First-principles data

We ran HLE17 on CuCNS (P6₃mc, hexagonal) and found that its computed maximum gap around the Fermi energy is 2.894 eV and its computed occupied-unoccupied gap is 2.894 eV. Experiment gives it a band gap of 3.6 eV.
When the (110) facet of RuCuGa₂ (P4/mmm, tetragonal) (6.6 Å thick film) is calculated with TM (remark: doubtful: it includes the strain energy of another functional's geometry), the surface energy is 1.59 J m⁻².
When BaSrBi₂O₅ (Pnma, orthorhombic) is calculated with PBEsol, the directional harmonic mean hole mass ⟨1/mh*⟩⁻¹ is 1.721 mₑ and the energy relative to the composition-weighted average of Sr₂Bi₂O₅ and Ba₂Bi₂O₅ in their Pnma forms is 4.092 meV per atom.
We ran BEEF-vdW on Ti₃MoC₃ (Cmcm, orthorhombic) and found that its computed energy band gap is 0.00 eV.
We ran HSEsol on the (010) facet of BaMnF₄ (Cmc2₁, orthorhombic) (22.6 Å thick film) (remark: not the ground state) and found that its EA is 1.45 eV.
When a neutral Pt vacancy (site 3 of 4) in La₂MnPt₉ (P4/mmm, tetragonal) (periodic cell with 24 atoms) is calculated with WC, the density of states N(E) averaged over approximately EF ± 0.4 eV is 0.676 states/eV per atom, the spin polarisation of the electronic states near the Fermi level is 10.39 %, the net spin magnetisation per cell is 8.892 μB and the maximum local spin moment is 4.003 μB.
When a neutral O vacancy in LaAuOS (Cmme, orthorhombic) (periodic cell with 32 atoms) is calculated with r²SCAN+D4 (remark: doubtful: the moment doesn't fit the electron count, so bands are partly filled on this k-mesh), the net spin magnetisation per cell is 0.714 μB and the maximum local spin moment is 0.037 μB.
When Na-site K in ordered CsNa₀.₅Li₁.₅As (Pm, monoclinic) (1 out of 4) is calculated with SevenNet-0 (machine-learned potential), the substitution energy is 0.39 eV.
When Ti-site Zr (site 2 of 4) in Ti₇C₃N₄ (R-3m, rhombohedral) (4.76% Zr-doped) is calculated with v2-sregTM, the density of states N(E) averaged over approximately EF ± 0.4 eV is 0.328 states/eV per atom.
When LiAg₃Cu₂P₂S₈ (C2, monoclinic) is calculated with HSE06, the mean atomic volume is 19.8 A^3/atom.
We ran r²SCAN+rVV10 on a sheet of Sc2BiSbTe6 (Pm) (2 layers) (remark: doubtful) and found that its EA is 3.49 eV.
We ran r²SCAN+SOC on the (100) facet of HfNb₂Sn (P2₁/m, monoclinic) (8.5 Å thick film) and found that its work function φ is 3.85 eV.